- tetragonal LaCoAl<sub>6</sub> (No. 123): LDA V/N 17.9 A^3/atom
- tetragonal Ti<sub>5</sub>MoSb<sub>2</sub> (No. 115): HSE06 V/N 17.0 A^3/atom
- rhombohedral Y<sub>2</sub>Sc<sub>2</sub>AlN<sub>5</sub> (No. 160), uniaxial strain ∥ [1-100]: -1%: PBEsol V/N 11.8 A^3/atom
- BaCaSb (I4/mmm): HSE06 V/N 38.1 A^3/atom
- hexagonal Y<sub>4</sub>SnN<sub>2</sub>S (No. 187): r²SCAN V/N 19.4 A^3/atom
- Rb2Ga2SiGe (Amm2): HSE06 V/N 30.0 A^3/atom
- orthorhombic CoB (No. 62), biaxially strained by -3% in the (010) plane: r²SCAN+rVV10 V/N 7.3 A^3/atom; vs measured: unstrained CoB (Pnma): volume 7.86 Å³/atom (diffraction)
- KBeAs (P-6m2): vdW-DF2 V/N 23.9 A^3/atom